Computed values

Ga8P4AsNSb2 (#8) by r²SCAN → volume 21 Å³ per atom
Sr2MgAu3Al4 (#115) by r2SCAN+D3(BJ)-ATM → density of states within about 0.4 eV of the Fermi level 0.462 states/eV per atom
Zr3Cu4Al2 (C2/m), (110) surface, 7.6 Å film by r²SCAN → mean distance to the nearest neighbour 2.552 Å, distance between the film's outermost nuclei 6.459 Å, shortest distance between two atoms 2.391 Å
Cu2CdSiSe4 (I-42m), Sb substituting for Se, 1 in 16 by r²SCAN → theoretical widest gap near the Fermi level 0.390 eV, theoretical gap between filled and empty levels 0.000 eV
HfZrBi (#107), (110) surface, 7.9 Å thick by r²SCAN → work function 3.8 eV
Sc2HfPd3Ge3 (#38), neutral Sc(Pd) defect (4-fold site), supercell of 36 atoms by HSE → density of states within about 0.4 eV of the Fermi level 0.365 states/eV per atom
ordered GaSe0.5S0.5 (#160), 2D sheet, 1 ML by r²SCAN (remark: doubtful) → electron affinity 3.5 eV
cesium tellurite (#143), Ga(Te) defect, 1 out of 6 by r²SCAN → substitution energy 1.8 eV
VW2CN2 (P-6m2) by r²SCAN → lattice constant a 2.854 Å, lattice constant c 8.287 Å
YZr2Pd9 (#123), neutral V(Pd) defect (site 2 of 4), 24-atom supercell, referenced to the pure elements by r²SCAN → defect formation energy 2.3 eV
dinickel silicide (#189), As(Si) defect (11-fold site), 1 out of 9 by r2SCAN+rVV10 → substitution energy 0.9 eV
PtPb2 (I4/mcm), (100) surface, 7.0 Å film by AM05 → surface energy 0.5 J/m²
Rh2PtIn (I4/mmm) by HISS → theoretical band gap 0.0 eV
PtB, (100) film, about 8 Å thick by GGA-PBEsol → lattice constant a 3.796 Å, lattice constant b 7.520 Å, mean distance to the nearest neighbour 1.895 Å, height between the outermost atoms 5.601 Å
Ba3Sc2BiO9 (#164), neutral Sc(Ba) defect (site 1 of 2), supercell of 30 atoms by GGA-PBEsol → mean outward shift of the defect site's first shell of neighbours -0.036 Å, largest shift of a host atom 1.124 Å
RbNaIrF6 (#149), neutral Na(i) defect, supercell of 27 atoms by LDA → net spin moment of the cell 2 μB, largest spin moment on one atom 0.463 μB
Ir2AuZn4 (Cmmm), Al substituting for Zn (11-fold site), 1 in 16 by HSE → density of states within about 0.4 eV of the Fermi level 0.201 states/eV per atom
VMo2C2 (#166) by HSE → theoretical band gap 0.0 eV
A15 Ta3Au, Bi(Ta) defect, 1 out of 24 by TPSS → density of states within about 0.4 eV of the Fermi level 0.976 states/eV per atom
manganese dioxide (#227), Fe(Mn) defect, 1 out of 8 by HSE (remark: not the ground state) → theoretical widest gap near the Fermi level 2.909 eV, theoretical gap between filled and empty levels 2.909 eV, net spin moment of the cell 23 μB, largest spin moment on one atom 3.034 μB [experiment: undoped MnO2 (β, P42/mnm): band gap 0.26 eV]
CdHg3SSe3 (#38) by HSE → energy of formation -0.4 eV per atom
CdZn2Te3 (#36), (100) surface, 19.7 Å thick by r2SCAN+SOC (remark: doubtful: it includes the strain energy of another functional's geometry) → surface energy 0.3 J/m²
scandium niobate (#12), (110) surface, 11.1 Å thick by MACE-MPA-0 (machine-learned potential) → surface energy 0.7 J/m²
ordered Ga0.4Al0.6N (#12), neutral O(i) defect, supercell of 40 atoms by r2SCAN0 → theoretical widest gap near the Fermi level 5.250 eV, theoretical gap between filled and empty levels 5.250 eV [experiment: Ga0.4Al0.6N (alloy, wurtzite, P63mc): band gap 4.72 eV (film, 295 K, optical transmission)]